Calculated properties

- CuAu-I ordered In0.5Ga0.5As: PW91 mean atomic volume 26.5 A^3/atom
- Cs6CdZnBr10 in I-42m, tetragonal: PET-OMAD-S (machine-learned potential) mean atomic volume 38.5 A^3/atom
- MnSiCO in Cm, monoclinic, (001) biaxial strain, ε = +1.5%: MACE-MPA-0 (machine-learned potential) mean atomic volume 12.1 A^3/atom
- PbHgS2 in P3m1, trigonal: DFT-PBEsol (remark: doubtful) mean atomic volume 29.6 A^3/atom
- GaAlS3 in Pmn21: DFT-PBEsol mean atomic volume 22.3 A^3/atom
- hafnium(IV) oxide in Pca21, orthorhombic: DFT-PBE mean atomic volume 11.4 A^3/atom [measured: HfO2 (P21/c): volume = 11.53 Å³/atom (diffraction)]
- Al4C2Si in R3m, rhombohedral: DFT-PBE mean atomic volume 14.3 A^3/atom
- LiNbNCl in P-6m2, hexagonal, (0001) biaxial strain, ε = +0.8%: r2SCAN+D3(BJ) mean atomic volume 13.2 A^3/atom